{"compound": "PbNb2O6", "space_group": "C2/m", "method": "DFT (PBEsol)", "hole mass (harmonic mean over directions) [m_e]": 0.721, "shear modulus (Hill average) [GPa]": 43.79, "Young's modulus (Hill average) [GPa]": 113.9, "Poisson's ratio (Hill average)": 0.301, "longitudinal speed of sound in a polycrystal [km/s]": 5.002, "lab value": "PbNb2O6 (phase not stated): Young's modulus = 29 GPa (298 K, poled ceramic, constant field); PbNb2O6 (Amm2): longitudinal speed of sound = 2.7 km/s (piezoelectric transducer material, density 5.9 g/cm3)"}
{"compound": "orthorhombic TaSi3CGe3", "space_group": "Pmm2", "method": "HSE06 hybrid DFT", "formation energy [eV per atom]": 0.30}
{"compound": "orthorhombic MgNiTh2N4", "space_group": "Pmm2", "method": "mTASK", "density of states within about 0.2 eV of the Fermi level [states/eV per atom]": 0.162}
{"compound": "tetragonal ZrMoRu", "space_group": "I4mm", "method": "DFT (PBEsol)", "bulk modulus [GPa]": 211}
{"compound": "monoclinic Ge2S3Se", "space_group": "Cm", "method": "DFT-LDA", "formation energy [eV per atom]": -0.30}
{"compound": "rhombohedral Mg2Cu3Bi", "space_group": "R-3m", "method": "DFT (PBEsol)", "formation energy [eV per atom]": 0.02}
{"compound": "SrCaCd2Sn2", "space_group": "P3m1", "method": "PET-OMAD-S (machine-learned potential)", "formation energy [eV per atom]": -0.57}
{"compound": "monoclinic Ca3MgPSbI2", "space_group": "Pm", "method": "PET-MAD-S 1.6+D3(BJ) (machine-learned potential)", "bulk modulus [GPa]": 31}
{"compound": "tetragonal Ca2RuGaN", "space_group": "P4/mmm", "method": "HSE06 hybrid DFT", "volume [Å³ per atom]": 18.6}
{"compound": "tetragonal Ba2CaLaSb2", "space_group": "P-4m2", "system": "in the unit cell of Ba2CaScSb2", "method": "WC", "remark": "doubtful: the average over energy may be far from the value at the Fermi level itself, and can even change the other way", "density of states within about 0.2 eV of the Fermi level [states/eV per atom]": 1.585}
{"compound": "tetragonal RbKNaTaSe4", "space_group": "I-4", "method": "revPBE0", "theoretical band gap [eV]": 3.79}
{"compound": "tetragonal ScKF4", "space_group": "P4/mmm", "method": "HSE06 hybrid DFT", "theoretical smallest direct gap [eV]": 7.675}
{"compound": "C40 CrSi2", "method": "r2SCAN meta-GGA", "volume [Å³ per atom]": 11.6, "lab value": "volume = 12.02 Å³/atom (diffraction)"}
{"compound": "hexagonal ScAgGa", "space_group": "P-6m2", "method": "DFT (PBEsol)", "bulk modulus [GPa]": 96}
{"compound": "Mg4ZnSn", "space_group": "P4/mmm", "method": "r2SCAN meta-GGA", "resistivity at 300 K [μΩ cm]": 10.5}
{"compound": "orthorhombic Ca2MgPAs", "space_group": "Cmc21", "system": "biaxially strained by +0.8% in the (010) plane", "method": "DFT (PBEsol)", "lowest optical phonon at the zone centre (negative if imaginary) [cm⁻¹]": 93.81, "mean electronic relative permittivity": 8.755, "long-wavelength refractive index (mean over directions)": 2.959}
{"compound": "cubic MgZn3Se4", "space_group": "P-43m", "method": "r2SCAN meta-GGA", "density [g/cm³]": 4.722, "mean distance to the nearest neighbour [Å]": 2.474, "lattice constant a [Å]": 5.735, "mean distance from Zn to its 4 nearest neighbours [Å]": 2.464, "mean distance from Mg to its 4 nearest neighbours [Å]": 2.543}
{"compound": "rhombohedral Hg7S3SeTe3", "space_group": "R3m", "method": "PET-OMat-S (machine-learned potential)", "shear modulus (Hill average) [GPa]": 14.22, "Young's modulus (Hill average) [GPa]": 38.04, "elastic constant C11 [GPa]": 61.85, "elastic constant C12 [GPa]": 27.28, "elastic constant C13 [GPa]": 25.85, "elastic constant C33 [GPa]": 68.63}
{"compound": "monoclinic MgP2O6", "space_group": "C2/m", "method": "DFT-LDA", "formation energy [eV per atom]": -2.41}
{"compound": "LaZnGa2Al4", "space_group": "P4/mmm", "method": "PET-MAD-S 1.6 (machine-learned potential)", "lowest optical phonon at the zone centre (negative if imaginary) [cm⁻¹]": 61.54}
{"compound": "monoclinic Sr2Sb2O2S3", "space_group": "C2/m", "system": "biaxially strained by -1.2% in the (001) plane", "method": "HSE06 hybrid DFT", "theoretical band gap [eV]": 1.69, "lab value": "unstrained Sr2Sb2O2S3 (P21/c): band gap = 2.44 eV (powder, diffuse reflectance)"}
{"compound": "monoclinic W4S5Se3", "space_group": "Pm", "method": "r2SCAN+rVV10", "formation energy [eV per atom]": -0.72}
{"compound": "tetragonal Nb2PdNiZn2In2", "space_group": "P-4m2", "method": "MACE-MPA-0 (machine-learned potential)", "remark": "doubtful: it relaxed to a cell whose proportions differ from the given one's by over 8%", "shear modulus (Hill average) [GPa]": 38.65, "Young's modulus (Hill average) [GPa]": 104.4, "elastic constant C11 [GPa]": 180.7, "elastic constant C12 [GPa]": 93.89, "elastic constant C13 [GPa]": 105.1, "elastic constant C33 [GPa]": 116.1}
{"compound": "LiYAg2P2", "space_group": "P-3m1", "method": "MACE-MPA-0 (machine-learned potential)", "volume [Å³ per atom]": 17.7}
{"compound": "tetragonal Ir2ZnAl", "space_group": "I4/mmm", "method": "r2SCAN meta-GGA", "volume [Å³ per atom]": 13.4}
{"compound": "cubic ZrRuSe", "space_group": "F-43m", "method": "r2SCAN meta-GGA", "formation energy [eV per atom]": -0.77}
{"compound": "Cs2Rb2MgCd3P4", "space_group": "Fmm2", "method": "HSE06 hybrid DFT", "theoretical band gap [eV]": 1.42}
{"compound": "trigonal Sc2GaAl3N6", "space_group": "P3m1", "method": "r2SCAN+rVV10", "volume [Å³ per atom]": 9.4}
{"compound": "trigonal InGa5As5Sb", "space_group": "P3m1", "method": "PET-OMat-S (machine-learned potential)", "formation energy [eV per atom]": -0.25}
{"compound": "Ti2AgAl3", "space_group": "Cmmm", "method": "PET-OMat-S (machine-learned potential)", "lowest optical phonon at the zone centre (negative if imaginary) [cm⁻¹]": 99.75}
{"compound": "orthorhombic Ca2PF", "space_group": "Pmmn", "method": "r2SCAN meta-GGA", "theoretical band gap [eV]": 1.44}
{"compound": "tetragonal Ca3W2P6", "space_group": "I4/mmm", "method": "r2SCAN meta-GGA", "lowest optical phonon at the zone centre (negative if imaginary) [cm⁻¹]": -169.2}